{"formula": "Nb3TiO8", "sg": "P2/m", "case": "-1.5% uniaxial strain along [001]", "xc": "DFT-PBEsol", "a [Å]": 4.867, "b lattice parameter [Å]": 2.927, "unit-cell edge length c [Å]": 9.490, "density [g/cm³]": 5.584, "mean nearest-neighbor separation [Å]": 1.990, "smallest first-neighbour distance of niobium [Å]": 2.004}
{"formula": "CuRuPtMo9", "sg": "P4mm", "xc": "PW91", "theoretical bandgap [eV]": 0.0}
{"formula": "δ-molybdenum mononitride", "sg": "P6_3mc", "case": "+1% isotropic strain within the (0001) plane", "xc": "MACE-MPA-0 (machine-learned potential)", "volume per atom [Å3/atom]": 10, "experiment": "unstrained MoN (P63mc): volume 10.01 Å³/atom (diffraction)"}
{"formula": "Ge2SiN4", "sg": "P2_1/m", "case": "+3% (001) biaxial strain, out-of-plane dimension fixed", "xc": "SevenNet-0 (machine-learned potential)", "strain energy per atom [meV atom⁻¹]": 26.79, "⟨σ_∥⟩ (tension positive) [GPa]": 11.30}
{"formula": "lutetium hexaboride", "sg": "Pm-3m", "xc": "DFT-PBEsol", "D(E) averaged from about 0.2 eV below to about 0.2 eV above E_F [states/eV per atom]": 0.116}
{"formula": "Al3ScO6", "sg": "Cm", "case": "+1.2% isotropic strain within the (100) plane", "xc": "vdW-DF-cx", "directionally averaged hole effective mass (harmonic mean) [m₀]": 3.616}
{"formula": "MoPI", "sg": "P-6m2", "xc": "optB88-vdW", "D(E) averaged from about 0.2 eV below to about 0.2 eV above E_F [states/eV per atom]": 0.832}
{"formula": "B2 ruthenium aluminide", "sg": "Pm-3m", "xc": "LAK", "D(E) averaged from about 0.2 eV below to about 0.2 eV above E_F [states/eV per atom]": 0.779, "average v_F [10⁵ m/s]": 5.678}
{"formula": "Ti2ZrHfO8", "sg": "C222", "case": "+1.5% isotropic strain within the (001) plane", "xc": "DFT-PBE", "longest Ti–X distance (X = first-shell neighbor) [Å]": 2.003, "relative change in the (001) interplanar spacing [%]": -1.746}
{"formula": "RuNbSr2O6", "sg": "I4/m", "xc": "SevenNet-l3i5 (machine-learned potential)", "formation energy from the elements [eV atom⁻¹]": -2.4}
{"formula": "NbTa3As3P", "sg": "C2", "case": "+0.8% isotropic strain within the (001) plane", "xc": "DFT-PBE", "a [Å]": 4.901, "b lattice parameter [Å]": 11.75, "unit-cell edge length c [Å]": 4.844, "density [g/cm³]": 10.62, "mean nearest-neighbor separation [Å]": 2.590, "smallest first-neighbour distance of arsenic [Å]": 2.608}
{"formula": "CdRb2SeSO6", "sg": "R-3m", "case": "R-3m-type order, 100% pairs of dissimilar atoms", "xc": "mBJ", "theoretical bandgap [eV]": 5.8}
{"formula": "anti-ThCr2Si2-type BiEr2O2", "xc": "rSCAN", "remark": "doubtful", "D(E) averaged from about 0.2 eV below to about 0.2 eV above E_F [states/eV per atom]": 1.978}
{"formula": "L10 PtPd", "sg": "P4/mmm", "case": "+1.5% biaxial strain in the (001) plane", "xc": "DFT-PBE", "lowest q = 0 optical phonon frequency ν_opt (minus sign if imaginary) [cm-1]": 144.0}
{"formula": "cadmium pyroarsenate", "sg": "C2/m", "case": "in the Cu2As2O7 lattice", "xc": "DFT-PBEsol", "mean nearest-neighbor separation [Å]": 1.738, "average distance from the Cd site to its 4 nearest neighbors [Å]": 2.083}
{"formula": "Ni2Pt2GeSi3", "sg": "Pm", "case": "+0.8% isotropic strain within the (001) plane", "xc": "PET-OMat-S (machine-learned potential)", "volume per atom [Å3/atom]": 14}
{"formula": "LaB2", "sg": "P6/mmm", "case": "+3% biaxial strain in the (11-20) plane, other dimensions held", "xc": "DFT-PBE", "remark": "doubtful", "strain energy per atom [meV atom⁻¹]": 17.27}
{"formula": "Zr4CN3", "sg": "R-3m", "case": "+2.4% isotropic strain within the (0001) plane", "xc": "DFT-PBEsol", "volume per atom [Å3/atom]": 12}
{"formula": "spinel Rh2MnO4", "case": "-2.4% isotropic strain within the (001) plane", "xc": "DFT-PBEsol", "maximum site-projected spin moment [μB]": 4.138, "⟨σ_∥⟩ (tension positive) [GPa]": -4.928}
{"formula": "GeSiO4", "sg": "Cmmm", "case": "in the SnSiO4 lattice", "xc": "DFT-PBEsol", "lowest q = 0 optical phonon frequency ν_opt (minus sign if imaginary) [cm-1]": 166.2}
{"formula": "Sc3GaN4", "sg": "R-3m", "xc": "DFT-PBEsol", "a [Å]": 3.137, "unit-cell edge length c [Å]": 30.25, "density [g/cm³]": 5.035, "mean nearest-neighbor separation [Å]": 2.198, "smallest first-neighbour distance of scandium [Å]": 2.210, "longest Sc–X distance (X = first-shell neighbor) [Å]": 2.230}
{"formula": "Fe3Mn", "sg": "P2/m", "xc": "MACE-MPA-0 (machine-learned potential)", "volume per atom [Å3/atom]": 11}
{"formula": "AlB7P8", "sg": "Fmm2", "xc": "rev-vdW-DF2", "theoretical smallest valence-to-conduction band gap at the same k-point [eV]": 0.738}
{"formula": "In2Ca3As4", "sg": "Pnnm", "xc": "MACE-MPA-0 (machine-learned potential)", "volume per atom [Å3/atom]": 27}